Computed values

Calculations on tetragonal CaN2Si in P41212 with DFT-r2SCAN yield a volume per atom of 12 Å³/atom. Measurements on CaN2Si (Pbca) find a volume of 12.11 Å³/atom (150 K, diffraction).
Calculations on cubic K2O6TcU in Fm-3m with DFT-r2SCAN yield a D_calc of 6.17 g/cm³, an energy relative to competing phases of -20 meV atom⁻¹ and a cohesive energy (E_coh) of 5.57 eV atom⁻¹.
With DFT-HSE06, we obtain for RbFeTe2 in I-4m2 a maximum local moment m_max of 3.70 μ_B, a μ_0M_s of 0.00 T and an energy by which FM order is favored over the best competing order of -300 meV per magnetic atom.
With DFT-PBE, we obtain for monoclinic B3Ca4GdO10 in Cm a maximum local moment m_max of 6.78 μ_B, a μ_0M_s of 0.00 T and an energy by which FM order is favored over the best competing order of -3 meV per magnetic atom.
With DFT-HSE06, we obtain for KLaO2 in R-3m a calculated electronic band gap of 5.2 eV.
With r²SCAN+rVV10, we obtain for tetragonal Ba2Br5K in I4/mcm a volume per atom of 34 Å³/atom.
Calculations on cubic Fe5Zr in F-43m with DFT-r2SCAN yield a maximum local moment m_max of 3.13 μ_B, a μ_0M_s of 1.68 T, a modulus of the electron spin polarization P(E_F) of 34 % and an energy by which FM order is favored over the best competing order of 218 meV per magnetic atom.
Calculations on GdCrF6 in Fm-3m with DFT-PBE yield a maximum local moment m_max of 6.78 μ_B, a μ_0M_s of 0.33 T and an energy by which FM order is favored over the best competing order of -8 meV per magnetic atom.
Calculations on orthorhombic AgF3Na in Pnma with DFT-r2SCAN yield a net magnetization of 0.0 μB/atom.
With DFT-HSE06, we obtain for Ba5O3I4 in Imm2 a calculated direct band gap of 3.77 eV.
Calculations on monoclinic Pt3Sc2Zn in P21/m with DFT-r2SCAN yield an enthalpy of formation of -1.0 eV atom⁻¹.
With DFT-HSE06, we obtain for triclinic H3I4NP2 in P1 a calculated direct band gap of 2.17 eV.
Calculations on orthorhombic CHf2N4 in Immm with DFT-r2SCAN yield a volume per atom of 15 Å³/atom.
Calculations on tetragonal BrCl3Rb in I4/mmm with DFT-r2SCAN yield a D_calc of 2.69 g/cm³, an energy relative to competing phases of 69 meV atom⁻¹ and a cohesive energy (E_coh) of 2.12 eV atom⁻¹.
Calculations on Ba2YInSe2S3 in Cmc21 with DFT-PBE yield a volume per atom of 29 Å³/atom.
With r²SCAN+U, we obtain for orthorhombic KO20V8 in Pmm2 (remark: the magnetic order is undecided) a net magnetization of 0.0 μB/atom.